[DFT (PBEsol)] Cs5AuBr4 in I4/mmm, (100) surface, 10.2 Å film: specific surface energy = 0.18 J/m2
[HSE06 hybrid DFT] wolframite InTaO4 in P2/c: V/N = 12.1 Å^3/atom [experiment: volume = 11.98 Å³/atom (diffraction)]